{"compound": "cubic WZnPb₂O₆", "space_group": "Fm3̄m", "method": "HSE", "theoretical band gap [eV]": 3.72}
{"compound": "monoclinic Pt₄MoSe₁₀", "space_group": "C2/m", "method": "r2SCAN+rVV10", "density [g/cm³]": 8.552, "mean distance to the nearest neighbour [Å]": 2.522, "lattice constant a [Å]": 12.61, "lattice constant b [Å]": 3.705, "lattice constant c [Å]": 14.01, "β of the conventional cell [°]": 98.51}
{"compound": "tetragonal Sn₂InCo₄Sb", "space_group": "I4/mmm", "method": "HSE", "lowest optical phonon at the zone centre (negative if imaginary) [cm⁻¹]": -88.12}
{"compound": "tetragonal Ba₅Sb₂OTe", "space_group": "P4/mmm", "method": "r²SCAN", "elastic constant C33 [GPa]": 61.47, "elastic constant C44 [GPa]": 15.67, "Poisson's ratio (Hill average)": 0.257, "longitudinal speed of sound in a polycrystal [km/s]": 3.465, "transverse speed of sound in a polycrystal [km/s]": 1.982, "elastic Debye temperature [K]": 193.7}
{"compound": "rhombohedral Si₇Ge₂Sn₅", "space_group": "R3m", "system": "-0.8% biaxial strain in the (10-10) plane", "method": "HSE", "theoretical smallest direct gap [eV]": 0.331}
{"compound": "ZnAs2F12", "space_group": "P-1", "system": "at 4.5 GPa", "method": "rev-vdW-DF2", "mean electron mass [electron masses]": 0.73}
{"compound": "rhombohedral Ga₄NiPt₂Y", "space_group": "R3̄m", "method": "SevenNet-l3i5 (machine-learned potential)", "energy of formation [eV per atom]": -0.69}
{"compound": "orthorhombic TiMnAgSe₄", "space_group": "Imma", "method": "GGA-PBEsol", "volume [Å³ per atom]": 21.4}
{"compound": "orthorhombic AlIn₄P₂Sb₃", "space_group": "Imm2", "method": "PET-MAD-S 1.6 (machine-learned potential)", "bulk modulus [GPa]": 53}
{"compound": "trigonal FeAcO₆Br", "space_group": "P312", "method": "GGA-PBEsol", "density of states within about 0.2 eV of the Fermi level [states/eV per atom]": 0.481, "spin polarisation near the Fermi level [%]": -99.64, "largest spin moment on one atom [μB]": 1.593}
{"compound": "C14H12Br4", "space_group": "P-1", "system": "at 1 GPa", "expt.": "C14H12Br4 (P-1) at ambient pressure: volume 12.28 Å³/atom (100 K, diffraction)", "method": "rVV10", "volume [Å³ per atom]": 11.4}
{"compound": "monoclinic AlIn₄N₅", "space_group": "Cm", "method": "r²SCAN", "hole mass (harmonic mean over directions) [m_e]": 0.172}
{"compound": "tetragonal PdRhLaSbAs", "space_group": "P4/nmm", "system": "-4.5% biaxial strain in the (001) plane", "method": "r2SCAN+rVV10", "theoretical band gap [eV]": 0.00}
{"compound": "monoclinic GeSnSTe", "space_group": "P2/m", "method": "PET-OMAD-S (machine-learned potential)", "bulk modulus [GPa]": 57}
{"compound": "monoclinic Ni₃Co₃Ge₂Si₄", "space_group": "Pm", "system": "+3.38% shear strain between [100] and [010]", "method": "r²SCAN", "mean distance to the nearest neighbour [Å]": 2.304, "shortest distance from Ni to its first shell of neighbours [Å]": 2.304, "longest distance from Ni to its first shell of neighbours [Å]": 2.976}
{"compound": "Cu2ZnSnS4", "space_group": "Aem2", "expt.": "Cu2ZnSnS4 (I-4): formation enthalpy -467.6 kJ/mol, or -0.6058 eV/atom", "method": "PET-MAD-S 1.6 (machine-learned potential)", "energy of formation [eV per atom]": -0.52}
{"compound": "tetragonal Cu₄Ti₃Co", "space_group": "P4mm", "method": "GGA-PBEsol", "reflectance at 589 nm [%]": 62.44, "refractive index at 589 nm": 2.700, "extinction coefficient at 589 nm": 3.882, "refractive index at 193 nm": 1.060}
{"compound": "monoclinic CHP₅O₃", "space_group": "Cc", "method": "rVV10", "mean electron mass [electron masses]": 1.21}
{"compound": "monoclinic Bi₃CuO₆", "space_group": "P2/m", "method": "GGA-PBEsol", "energy of formation [eV per atom]": -1.05}
{"compound": "monoclinic Ir₂Ti₂SiGe", "space_group": "P2₁/m", "system": "at 8 GPa", "method": "GAM", "volume [Å³ per atom]": 14.1}
{"compound": "AgHfNbC", "space_group": "P2/m", "method": "r²SCAN", "bulk modulus [GPa]": 149}
{"compound": "trigonal Sn₃ZrS₇Te", "space_group": "P3m1", "method": "r2SCAN+rVV10", "volume [Å³ per atom]": 24.1}
{"compound": "rhombohedral Ta₂Mg₂SrO₈", "space_group": "R3m", "method": "PBE0", "theoretical smallest direct gap [eV]": 5.750}
{"compound": "ZnScPdNi", "space_group": "F-43m", "method": "HSE", "theoretical band gap [eV]": 0.00}
{"compound": "orthorhombic VNbAl₂O₈", "space_group": "Pmma", "method": "PET-MAD-S 1.6 (machine-learned potential)", "volume [Å³ per atom]": 11.5}
{"compound": "tetragonal Ru₆Nb₂Ta₃Hf", "space_group": "P4mm", "method": "HISS", "volume [Å³ per atom]": 15.8}
{"compound": "tetragonal CuFe", "space_group": "P4/mmm", "method": "MACE-MPA-0 (machine-learned potential)", "bulk modulus [GPa]": 149}
{"compound": "triclinic Pb₄Sn₄SeSTe₆", "space_group": "P1̄", "method": "MS1", "remark": "doubtful: it includes the strain energy of another functional's geometry", "energy of formation [eV per atom]": -0.31}
{"compound": "monoclinic TiWTe₄", "space_group": "Cm", "method": "HSE", "density of states within about 0.2 eV of the Fermi level [states/eV per atom]": 0.472}
{"compound": "Fe3B", "space_group": "I-42m", "system": "-3.6% biaxial strain in the (100) plane, other dimensions held", "method": "PBEsol+DMFT", "largest lasting moment of a d shell in the paramagnet [μB]": 0.762, "largest instantaneous moment of a d shell [μB]": 1.893, "mass enhancement of the quasiparticles": 1.866}
{"compound": "tetragonal AlV₄CuTe₈", "space_group": "P4̄2m", "method": "PBEsol+DMFT", "theoretical band gap [eV]": 0.00}
{"compound": "O'3-NaNiO2", "space_group": "C2/m", "system": "+0.75% biaxial strain in the (001) plane", "method": "r2SCAN+rVV10", "net moment [μB per atom]": 0.25}